| compound | space group | system | expt. | functional | remark | result |
|---|---|---|---|---|---|---|
| cubic lead fluoride | - | +3% biaxial strain in the (111) plane | unstrained PbF2 (Fm-3m): band gap = 5.84 eV (298 K, reflectance) | GW (G₀W₀@PBE) | - | computed lowest direct bandgap 6.527 eV |
| GeNi2Si | Pmm2 | +2% uniaxial strain along [100] | - | DFT (PBE) | - | density of states N(E) averaged over approximately EF ± 0.2 eV 0.323 states/eV per atom; average vF 5.753 10⁵ m/s; strain energy per atom 0.007 meV/atom; uniaxial stress σ (positive in tension) 0.011 GPa |
| AgNi2Sn | Fm-3m | on the lattice of Ni2PdSn | - | r2SCAN meta-GGA | - | Fermi-level density of states 0.497 states/eV per atom; average vF 6.979 10⁵ m/s |
| HfO4Sn | P-4m2 | - | - | r2SCAN meta-GGA | - | computed Eg 2.51 eV |
| ScInSe2Te | - | sheet | - | AM05 | doubtful | ionisation energy 4.97 eV |
| Bi2FeO6Sc | R3 | - | - | LAK | not the ground state; doubtful | electron band mass 3.92 m_e |
| Zn2SSe | P-4m2 | - | - | r2SCAN meta-GGA | - | min. optical phonon freq. at Γ (imag. as negative) 81.68 cm-1; relative permittivity εr (electronic contribution, averaged over directions) 5.907 |
| sodium lanthanum titanate (NaLaTi2O6) | Amm2 | - | - | DFT-LDA | doubtful: it includes the strain energy of another functional's geometry | E_form -3.39 eV/atom |
| CdO8W2Zn | P2 | +1.6% biaxial strain in the (100) plane | - | DFT (PBEsol) | doubtful | hole effective mass (harmonic mean over directions) 1.089 m_e |
| L12 Co3Ti | - | - | - | DFT (PBE) | - | density of states N(E) averaged over approximately EF ± 0.2 eV 1.126 states/eV per atom; average vF 2.415 10⁵ m/s; spin polarization near EF -75.03 %; max. atomic spin moment ms 1.081 μB |
| PtPdNi2Si4 | Pm | - | - | SCAN | - | density of states N(E) averaged over approximately EF ± 0.2 eV 0.257 states/eV per atom |
| 4H-SiC | P63mc | -1% biaxial strain in the (10-10) plane | unstrained SiC (24-layer polytype, R3m): volume = 10.37 Å³/atom (diffraction) | DFT (PBEsol) | - | mean atomic volume 10.2 Å3/atom |
| SeTeW | P-6m2 | +1% biaxial strain in the (0001) plane | - | rev-vdW-DF2 | - | strain perpendicular to the (0001) plane -0.474 % |
| CuMgP | Pnma | - | - | DFT-LDA | without LO-TO splitting | highest-frequency Γ mode without LO–TO splitting 358 cm-1 |
| La2AlGaO6 | R-3 | at 15 GPa | - | DFT (PBE) | - | cell length a 5.369 Å; c 13.01 Å; density 7.220 g/cm^3; mean nearest-neighbor separation 1.990 Å |
| CaCd2P2 | P-3m1 | -0.8% uniaxial strain along [11-20] | - | MACE-MPA-0 (machine-learned potential) | - | strain energy per atom 0.391 meV/atom; uniaxial stress σ (positive in tension) -0.679 GPa |